Computed values

According to r²SCAN+rVV10, for the best-conducting or the mean polarisation, KPt2Al2 in I4/mmm, tetragonal has a lowest plasmon energy for the most conductive or the average polarisation of 7.13 eV. According to r²SCAN, NaCuO2 in C2/m (remark: without LO-TO splitting) has a maximum zone-center phonon frequency (no LO-TO splitting) of 663 cm-1. At the GW (G0W0@r²SCAN) level, rhenium sulfide selenide in F-43m, cubic (start: r²SCAN) shows a calculated bandgap of 1.14 eV. Experiment gives ReSeS (alloy, P-1) an optical gap of 1.39 eV (exciton peak in optical absorption). According to BEEF-vdW against the same mixture, KCu3Te3 in Pm-3n, cubic (compare: mixture) has a BEEF-vdW energy relative to the mixture of competing phases of 25 meV per atom.